DFT results

Crystal; Space group; Method; Calculated smallest valence-to-conduction band gap at the same k-point [eV]; measured
ordered MoSe1.5Te0.5; P3m1; DFT-HSE06; 1.571; MoSe1.5Te0.5 (alloy, P63/mmc): optical gap = 1.42 eV (1 layer, photoluminescence peak)